Simulation summary

Within vdW-DF-C09, a sheet of LuVS6 (Pm) (2 layers) (remark: doubtful) is found to have a workfunction of 4.8 eV.

the zinc blende Si0.5Ge0.5(110) surface (F-43m, no. 216) (5.9 Å film, hydrogen-capped) was studied in PET-MAD-S 1.6 (machine-learned potential), where its surface energy referenced to the bulk and molecular H2 equals 0.318 J m-2.

Within HSE03, a sheet of Hf2N2ClBr (R3m) (3 layers) is found to have a theoretical Eg^dir of 2.777 eV.

the KLiZnS2(100) surface (I-4m2, no. 119) (5.9 Å film) was studied in PBEsol, where its theoretical band gap equals 1.4 eV.

Within PBE, Rb2BiAsO6 (Fm-3m, no. 225) is found to have a density of electronic states g(E) within roughly 0.4 eV on either side of the Fermi level of 0.477 states/eV per atom.

Na4SeO5 (P-1, no. 2) was studied in PBE, where its ρ_calc equals 3.259 g/cm3, its average nearest-neighbor distance equals 1.998 Å, its a equals 5.614 Å, its b-axis length equals 5.708 Å, its lattice constant c equals 8.824 Å and its avg. distance from Se to its 6 NNs equals 2.004 Å.

Within PBEsol, the Cd_Al defect in CsCl-type ruthenium aluminide (1 in 16) is found to have an energy of substitution of 2.9 eV.

Within PBEsol, the ordered Sc0.6Ga0.4N(001) surface (C2/m, no. 12) (19.7 Å film) is found to have a surface energy γ of 1.9 J m-2.

Within PBEsol, Ti3MoN2 (Imm2, no. 44) is found to have a formation energy per atom of -1.2 eV/atom.

Within r2SCAN, the Ag_Fe defect in B2 TiFe (1 in 16) is found to have a density of electronic states g(E) within roughly 0.4 eV on either side of the Fermi level of 0.422 states/eV per atom.

the AuCuSnBi(11-20) surface (P3m1, no. 156) (8.7 Å film) was studied in r2SCAN, where its workfunction equals 4.5 eV.

ordered WSe1.25Te0.75 (P3m1, no. 156) was studied in LDA (remark: doubtful: it includes the strain energy of another functional's geometry), where its formation energy per atom equals -0.4 eV/atom.

Within RPBE, body-centered cubic gold is found to have a volume of 19 Å^3/atom. Experiment gives Au (Fm-3m) a volume of 16.88 Å³/atom (293 K, diffraction).

Within PBEsol, ZnCd2F2Br4 (I4/mmm, no. 139) is found to have a ρ_calc of 4.074 g/cm3, an average nearest-neighbor distance of 2.325 Å, an a of 7.870 Å, a lattice constant c of 8.526 Å, an avg. distance from Cd to its 2 NNs of 2.131 Å and an avg. distance from Zn to its 2 NNs of 2.479 Å.

Within SCAN, the Bi_Ge defect (site 1 of 3) in ordered Ge0.3Si0.7 (Cm, no. 8) (1 in 9) (remark: doubtful: it includes the strain energy of another functional's geometry) is found to have an energy of substitution of 1.8 eV.

The (001) surface of rock-salt AgCl (Fm-3m) (11.2 Å film) was studied in r2SCAN (remark: doubtful: it includes the strain energy of another functional's geometry), where its surface energy γ equals 0.2 J m-2.

demicheleite-(Cl) (bismuth sulfide chloride) was studied in PBE+D3(BJ), where its formation energy per atom equals -0.8 eV/atom. Measurements on it find a formation enthalpy of -207.5 kJ/mol (powder, 298 K, decomposition pressure measurements).

the alpha-germanium monotelluride(11-20) surface (10.4 Å film) was studied in HSE06@PBE, where its theoretical Eg^dir equals 0.958 eV.

Al2PN (P-4m2, no. 115) was studied in PBEsol, where its density of electronic states g(E) within roughly 0.4 eV on either side of the Fermi level equals 0.094 states/eV per atom and its ΔH_mix relative to AlN (F-43m) and AlP (F-43m) equals 274.0 meV atom⁻¹.

Lu2Pd2Pb (P4/mbm, no. 127) was studied in PBEsol, where its volume equals 21 Å^3/atom. In the lab, Lu2Pd2Pb (P4/mbm) shows a volume of 21.07 Å³/atom (diffraction).

alpha-cristobalite silicon dioxide was studied in PBE, where its theoretical maximum bandgap in the neighbourhood of the Fermi energy equals 5.579 eV and its theoretical highest occupied to lowest unoccupied eigenvalue gap equals 5.579 eV. Experimentally, SiO2 (amorphous, fused silica) has a band gap of 8.9 eV.

Within r2SCAN+rVV10, the neutral V_C defect (next to 4 Ta and 2 Ti) in TaTiC2 (P4/mmm, no. 123) (32-atom cell) is found to have a density of electronic states g(E) within roughly 0.4 eV on either side of the Fermi level of 0.272 states/eV per atom.

Within PBEsol, the Al_Ge defect (site 6 of 6) in Ge6S3Se2Te (P3m1, no. 156) (5.56% Al) is found to have an a of 3.898 Å, a lattice constant c of 19.20 Å, an average bond length at the dopant site (6 nearest neighbors) of 2.649 Å and a volume change per atom of -0.230 %.

Within r2SCAN, the TiVO4(100) surface (Pmn21, no. 31) (4.4 Å film) is found to have a maximum spin magnetic moment on a single atom of 0.733 μ_B.

The (001) facet of manganese(II) selenide (MnSe) (Fm-3m, no. 225) (10.5 Å film) was studied in PBE (remark: not the ground state), where its net magnetization equals 2.3 μB/atom.

Within r2SCAN, ordered Ge2Sn0.5Si0.5N4 (Pm, no. 6) (remark: doubtful: it includes the strain energy of another functional's geometry) is found to have a ΔH_mix relative to Ge2SiN4 (Pm) and Ge2SnN4 (Pm) of 29.52 meV atom⁻¹.

the Ba2InBi(010) surface (Amm2, no. 38) (5.3 Å film) was studied in PBE, where its density of electronic states g(E) within roughly 0.2 eV on either side of the Fermi level equals 1.575 states/eV per atom.

δ′-niobium mononitride (P63/mmc, no. 194) was studied in PET-OMat-S (machine-learned potential), where its formation energy per atom equals -1.1 eV/atom. In the lab, NbN (phase not stated) shows a formation enthalpy of -59 kcal/mol (298 K).

the MnP-type nickel monosilicide(001) surface (8.3 Å film) was studied in PBEsol, where its average nearest-neighbor distance equals 2.251 Å, its height difference between the highest and lowest nuclei in the film equals 6.710 Å and its shortest interatomic distance equals 2.211 Å.

A neutral Cd vacancy in CdZnS2 (R3m) (28-atom cell) was studied in PBE (remark: doubtful: the moment doesn't fit the electron count, so bands are partly filled on this k-mesh), where its total spin moment ms of the cell equals 1.746 μ_B and its maximum spin magnetic moment on a single atom equals 0.171 μ_B.

Within LDA, an atomically thin sheet of orthorhombic chromium diiodide (1 layer) (remark: doubtful: it relaxed to a cell whose proportions differ from the given one's by over 8%) is found to have a workfunction of 4.2 eV.

MgCuO2 (Amm2, no. 38) was studied in PBEsol, where its volume equals 11 Å^3/atom.